Simulation summary

According to DFT (r2SCAN), CdHgZn2Se4 [Amm2] has a lowest optical phonon frequency at Γ (imaginary shown as negative) of 23.89 cm^-1, a direction-averaged lattice contribution to the thermal conductivity at 300 K of 2.384 W m⁻¹ K⁻¹ and an average κL at 300 K (isotopically pure) of 2.416 W m⁻¹ K⁻¹.
At the PET-OMat-S (machine-learned potential) level, MnCoSi2 [P4/mmm] shows a volume of 10.7 Å³/atom.
According to r²SCAN+D3(BJ), InAl4Sb5 [I-4] (remark: doubtful) has a CBM effective mass of 0.18 mₑ.
At the DFT (r2SCAN) level, MnFe2 [Cmcm] shows a volume of 10.0 Å³/atom.
At the rigid-ion Morse (force field) level, Mg3ZnO4 [P4/mmm] (-4.5% [100] uniaxial strain, lateral dimensions fixed) shows a strain energy of 20.80 meV/atom and a σ_uniaxial (tensile > 0) of -16.63 GPa.
According to DFT (PBEsol), BaCaCuAg [Amm2] has a volume of 28.5 Å³/atom.
According to r²SCANh, YAgSe2 [P-3m1] has a calculated band gap of 1.79 eV.
According to DSH+SOC, BaSrSn2N4 [I-4] (under uniaxial strain of +1% in the [110] direction) has a calculated lowest direct band-gap energy E_dir of 2.676 eV.
According to DFT (r2SCAN), Ba2IrO4 [I4/mmm] (ε_biax = -1% in the (110) plane) has a unit cell dimension a of 4.006 angstrom, a lattice parameter c of 13.22 angstrom, a crystal density of 8.310 g/cm^3, an average nearest-neighbor distance ⟨dNN⟩ of 2.198 angstrom, a min. Ba–1NN distance of 2.636 angstrom and a maximum first-shell bond length around barium of 2.860 angstrom. When unstrained Ba2IrO4 (K2NiF4-type layered perovskite, tetragonal, I4/mmm) is measured, a = 4.03, c = 13.333 Å.
According to BEEF-vdW, Ca3In2Sn [Cmmm] (remark: doubtful) has an average DOS within approximately ±0.2 eV of the Fermi level of 0.406 states/eV per atom.
According to DFT-LDA, GaAl2As2Sb [I-4m2] has a calculated lowest direct band-gap energy E_dir of 0.943 eV.
According to DFT (PBEsol), Mg2Sc2Cu3 [R-3m] has a compression modulus of 71 GPa.
At the hybrid DFT (HSE06) level, LaIrZn [P-6m2] (+2.4% [1-100] uniaxial strain, lateral dimensions fixed) shows a lowest optical phonon frequency at Γ (imaginary shown as negative) of 60.44 cm^-1.
At the hybrid DFT (HSE06) level, ZrAgIn2 [P4/mmm] shows a volume of 20.8 Å³/atom.
According to hybrid DFT (HSE06), LiAgAl2Te4 [I-4] (remark: without LO-TO splitting) has a top zone-centre optical mode of 329 cm^-1.
According to N12, KRhSSe [R3m] has a lowest optical phonon frequency at Γ (imaginary shown as negative) of 96.87 cm^-1.
According to r²SCAN+D3(BJ), SrZnO2 [R-3m] has a volume of 18.5 Å³/atom. Experiment gives SrZnO2 (Pnma) a volume of 13.90 Å³/atom (diffraction).
According to LAK, SrMoAsO6 [P312] (remark: doubtful: it includes the strain energy of another functional's geometry) has an E_f of -2.21 eV atom⁻¹.
According to DSH, C2F4 [P21/c] (P = 2 GPa) has a calculated lowest direct band-gap energy E_dir of 9.901 eV.
According to DFT (r2SCAN), Ca3Bi2 [P-3m1] (remark: doubtful: it relaxed to a cell whose proportions differ from the given one's by over 8%) has an E_f of -1.03 eV atom⁻¹. Experiment gives it a formation enthalpy of -0.928 eV/atom (La2O3 type (D5_2), 298 K).
At the DFT (PBEsol) level, RbGaGeBrCl5 [P1] shows a calculated lowest direct band-gap energy E_dir of 2.882 eV.
At the DFT (PBEsol) level, Ta3Ir5 [Amm2] (P = 12 GPa) (remark: without LO-TO splitting) shows a top zone-centre optical mode of 229 cm^-1.
According to DFT (PBEsol), Ti2Ru2NiCuAl2 [P-4m2] has an average DOS within approximately ±0.2 eV of the Fermi level of 0.705 states/eV per atom.
According to PET-MAD-S 1.6 (machine-learned potential), Mg2PdH4 [I4/mmm] has a volume of 9.0 Å³/atom.